We ran DFT-PBEsol on YAuSi (space group No. 194) and found that its mean atomic volume is 20.1 Å³ per atom. As measured, YAuSi (P63mc) has a volume of 20.03 Å³/atom (diffraction).
We ran PET-MAD-S 1.6 (machine-learned potential) on BaAg2ZnSn (space group No. 44) and found that its mean atomic volume is 25.0 Å³ per atom.
When dichromium boride (Cr2B) (space group No. 140) (-2% biaxial strain in the (001) plane) is calculated with r²SCAN+rVV10, the mean atomic volume is 9.0 Å³ per atom. Experiment gives unstrained Cr2B (I4/mcm) a volume of 9.67 Å³/atom (diffraction).
We ran DFT-HSE06 on gamma-titanium monoaluminide (space group No. 123) and found that its mean atomic volume is 16.0 Å³ per atom.
We ran DFT-PBEsol on RuWPtAl (space group No. 216) and found that its mean atomic volume is 14.6 Å³ per atom.
When RhPt5 (space group No. 123) (+4.5% biaxial strain in the (001) plane) is calculated with DFT-r2SCAN, the mean atomic volume is 15.4 Å³ per atom.
We ran DFT-PBEsol on K2CuAuI6 (space group No. 139) and found that its mean atomic volume is 36.8 Å³ per atom.
When Sc2CoAs (space group Amm2) (-1.2% biaxial strain in the (010) plane) is calculated with MACE-MPA-0 (machine-learned potential), the mean atomic volume is 17.2 Å³ per atom.
We ran DFT-PBEsol on Ni4AuIn (space group No. 12) and found that its mean atomic volume is 12.9 Å³ per atom.
When RuCoSi (space group P4/nmm) (-3% biaxial strain in the (001) plane) is calculated with DFT-PBEsol, the mean atomic volume is 11.5 Å³ per atom.
When Pb2BiTaO6 (space group No. 12) (-1% biaxial strain in the (100) plane) is calculated with DFT-PBEsol, the mean atomic volume is 14.7 Å³ per atom.
When ordered NiGe0.5Si0.5 (space group No. 11) (-2% biaxial strain in the (001) plane) is calculated with DFT-PBEsol, the mean atomic volume is 12.2 Å³ per atom.
When HfPdSb (space group No. 189) (-0.5% biaxial strain in the (0001) plane) is calculated with rMS-RPBEl, the mean atomic volume is 19.2 Å³ per atom.
We ran HSE12 on NaPb2GaO4 (space group No. 121) and found that its mean atomic volume is 17.5 Å³ per atom.
When ordered Ba0.5Sr0.5HgP (space group No. 164) is calculated with DFT-PBEsol, the mean atomic volume is 26.1 Å³ per atom.
We ran MACE-MPA-0 (machine-learned potential) on Pb3Sn2ZnTe6 (space group C2/m) and found that its mean atomic volume is 32.8 Å³ per atom.
When ordered CuIn0.25Ga0.25Al0.5S2 (space group No. 38) (+2% uniaxial strain along [100]) is calculated with SevenNet-l3i5 (machine-learned potential), the mean atomic volume is 19.6 Å³ per atom.
When Co7Ni3 (space group No. 12) is calculated with DFT-r2SCAN, the mean atomic volume is 10.7 Å³ per atom.
We ran DFT-HSE06 on Mg2GeSe4 (space group No. 227) and found that its mean atomic volume is 22.8 Å³ per atom.
When YUO4 (space group No. 123) (+2.4% biaxial strain in the (001) plane) is calculated with DFT-PBEsol, the mean atomic volume is 12.8 Å³ per atom.
When HfWCSi (space group No. 160) (at 5 GPa) is calculated with DFT-r2SCAN, the mean atomic volume is 13.9 Å³ per atom.
When Zr2HfS2Se4 (space group No. 156) (+1.5% biaxial strain in the (0001) plane) is calculated with rVV10, the mean atomic volume is 25.5 Å³ per atom.
We ran r²SCAN+rVV10 on Si2H2Cl4 (space group No. 14) (+0.5% uniaxial strain along [001]) and found that its mean atomic volume is 22.6 Å³ per atom.
When AuGaSe2 (space group P42/m) is calculated with rSCAN, the mean atomic volume is 31.1 Å³ per atom.